## SrTiO3 (Amm2)
revPBE results
computed minimum vertical band gap: 2.552 eV
expt.: SrTiO3 (Pm-3m): smallest direct gap 3.85 eV (spectroscopic ellipsometry at room temperature)